First-principles data

| Compound | Symmetry | System | Method | Remark | Result | experiment |
|---|---|---|---|---|---|---|
| Fe2Co2Pd4As3P | Fmm2 | - | r2SCAN | - | DOS within ~0.4 eV of EF 0.744 states/eV per atom | - |
| Ba2CuAuAs2 | C2/m | - | r2SCAN | - | DOS within ~0.4 eV of EF 0.133 states/eV per atom | - |
| Fe2Au5Si | Pbam | - | r2SCAN | not the ground state | DOS within ~0.4 eV of EF 0.485 states/eV per atom; spin polarization near the Fermi level -43.64 %; maximum local spin moment 3.232 μ_B | - |
| CaMnRuSi2 | I-4m2 | ferromagnetic alignment | LDA | - | DOS within ~0.4 eV of EF 0.596 states/eV per atom; spin polarization near the Fermi level -13.25 %; maximum local spin moment 2.124 μ_B | - |
| FeSn | C2/m | spins antiparallel between neighbouring (010) planes | PBEsol | - | DOS within ~0.4 eV of EF 0.909 states/eV per atom; maximum local spin moment 2.000 μ_B; energy relative to the ferromagnetically initialized state 76.66 meV per Fe atom | FeSn (P6/mmm): ordered moment = 1.85 μB (for Fe, at 100 K, by neutron diffraction, on a powder) |
| TaCu6Al5 | Cmmm | (001) biaxial strain, ε = +1.6% | HSE06 | - | DOS within ~0.4 eV of EF 0.311 states/eV per atom; strain energy 2.543 meV/atom; average in-plane stress (tensile positive) 1.436 GPa | - |
| Mn3PtPdNi7 | Pmmm | at 1.5 GPa | LDA+SOC | - | DOS within ~0.4 eV of EF 1.206 states/eV per atom; maximum local spin moment 3.057 μ_B; maximum absolute local orbital moment 0.032 μ_B | - |
| In2Al4N3As3 | Cm | on the lattice of Ga2Al4N3As3 | PBEsol | - | DOS within ~0.4 eV of EF 0.113 states/eV per atom | - |